Simulation summary

crystal & space group & case & theory & remark & result & experiment \\
\hline
Ga5BN4As2 & P3m1 & - & r²SCAN & - & formation enthalpy -0.33 eV/atom & - \\
hexagonal-diamond germanium & - & - & Tersoff (force field) & - & cell volume per atom 22.6 Å^3/atom & Ge (Fd-3m): volume = 22.63 Å³/atom (diffraction) \\
ZrC (zirconium(IV) carbide) & R3m, rhombohedral & - & PBE & doubtful: it includes the strain energy of another functional's geometry & formation enthalpy -0.38 eV/atom & ZrC (B1, Fm-3m): formation enthalpy = -181.7 kJ/mol (298 K) \\
CoAg & P-6m2 & - & PBE & - & magnetization M 0.87 μB/atom & - \\
Mn$_7$Cr$_2$Ti$_3$ & P$\bar{3}$m1, trigonal & - & PBE & - & cell volume per atom 12.6 Å^3/atom & - \\
ZnSiSb$_2$ & P4/mmm, tetragonal & same cell size and shape as ZnSiBi$_2$ & LDA & doubtful & mean Fermi velocity ⟨v$_F$⟩ 8.749 10⁵ m/s & - \\
Ag5InSn2 & Pmm2 & +2.4% biaxial strain in the (010) plane & PBE & - & longest In–neighbour distance in the first coordination sphere 3.317 Å; (010) out-of-plane strain -2.988 % & - \\
Ag$_2$Sr & Imma, orthorhombic & +2% equibiaxial strain in (001) & r²SCAN & - & mean density of states in a window of roughly ±0.2 eV centred on E$_F$ 0.367 states/eV per atom & - \\